| Crystal | Space group | Case | Functional | Remark | Calculated E_g^dir [eV] | measured |
|---|---|---|---|---|---|---|
| InGaZnO4 (indium gallium zinc oxide) | R3m | +1.6% biaxial strain in the (0001) plane | r2SCAN+rVV10 | - | 1.728 | unstrained InGaZnO4 (R-3m): band gap 3.5 eV (single crystal) |
| PbZnSSe | P3m1 | - | rev-vdW-DF2 | - | 0.486 | - |
| Mg2Zn2S3Se | P3m1 | +0.8% biaxial strain in the (10-10) plane | GGA-PBEsol | - | 1.846 | - |
| LuBiAl2O6 | P4/mmm | - | r2SCAN meta-GGA | - | 3.338 | - |
| ZnV2O6 (zinc metavanadate) | C2 | +2.4% biaxial strain in the (001) plane | PBE0 | doubtful: this method may have relaxed the cell to another structure than the given one | 4.822 | unstrained ZnV2O6 (C2/m): smallest direct gap 2.6 eV (powder, diffuse reflectance) |
| ordered AlSe0.5S0.5 | P3m1 | on the lattice of Ga2SeS | HSE06@PBE | - | 2.869 | - |
| BCT-zinc monoxide | - | - | GW (G0W0@PBE) | - | 1.923 | ZnO (P63mc): band gap 3.2 eV (bulk) |
| LaScO3 (lanthanum scandium oxide) | P63/mmc | - | PBE0 | - | 5.787 | LaScO3 (Pnma): band gap 6.0 eV (onset of optical conductivity) |